Calculated properties

| formula | space group | case | theory | calculated band gap [eV] | experiment |
|---|---|---|---|---|---|
| Na<sub>3</sub>AuSe<sub>2</sub> | R-3c | - | PBEsol | 1.90 | - |
| CsHO | Cmc2<sub>1</sub> | +1.5% biaxial strain in the (001) plane | GW (G₀W₀@PBE) | 5.86 | - |
| Cr<sub>2</sub>In | I4/mmm | - | HSE06 | 0.00 | - |
| lutetium oxybromide (LuOBr) | P4/nmm | - | PBEsol+D3 | 4.07 | - |
| germanium ditelluride (GeTe<sub>2</sub>) | P4<sub>1</sub>2<sub>1</sub>2 | - | OFR2 | 0.39 | GeTe2 (phase not stated): optical gap 0.84 eV (film, annealed at 80 °C, partly crystallised, Tauc plot) |
| Ti<sub>2</sub>Ag | I4/mmm | - | OFR2 | 0.00 | - |
| Al<sub>2</sub>NP | Pmn2<sub>1</sub> | +2% biaxial strain in the (001) plane | AM05 | 0.19 | - |
| Ga<sub>2</sub>SiTe | I-42d | +1% uniaxial strain along [001] | HSE06 | 1.42 | - |
| Ba2InO3F | P4/nmm | +2% biaxial strain in the (001) plane | evGW@r2SCAN | 4.15 | unstrained Ba2InO3F (P4/nmm): band gap 4.28 eV (powder, diffuse reflectance) |
| SrMgHgN<sub>2</sub> | I4mm | - | HSE12s | 0.99 | - |
| LaHf<sub>2</sub>Hg<sub>3</sub>In<sub>6</sub> | C2/m | - | SOGGA | 0.00 | - |
| SrCdOTe | P63mc | - | HISS | 2.41 | - |
| antifluorite dicalcium stannide | - | -2% uniaxial strain along [001] | BLYP+D3 | 1.18 | unstrained Ca2Sn (PbCl2 type, Pnma): band gap 0.9 eV |
| NaLi<sub>2</sub>BiBr<sub>6</sub> | R-3 | - | HSE06 | 4.23 | - |
| BaGeAs2O8 | C2/m | -2% biaxial strain in the (001) plane | HSE06 | 5.25 | - |
| NbMoRuPt | Pmmm | - | r2SCAN | 0.00 | - |